Calculated properties

Compound; Case; Method; Result; experiment
Nowotny–Juza ZnLiP; -; PET-MAD-S 1.6+D3(BJ) (machine-learned potential); volume 15.1 Å³/atom; volume = 16.08 Å³/atom (diffraction)
AlB2-type MgB2; -; DFT-r2SCAN; volume 9.5 Å³/atom; volume = 9.68 Å³/atom (diffraction)
wurtzite SiC; starting from the wurtzite structure; GW (G0W0@LDA); computed smallest direct gap 5.010 eV; SiC (3C, F-43m): smallest direct gap = 6.0 eV (298 K)
NaCl-type NaBr; ε_biax = -1.5% in the (110) plane, all other strains zero; DFT-r2SCAN; "hole mass (harmonic mean over directions) 1.092 m_e; energy relative to the unstrained cell 1.896 meV/atom; mean in-plane stress, positive in tension -0.846 GPa"; -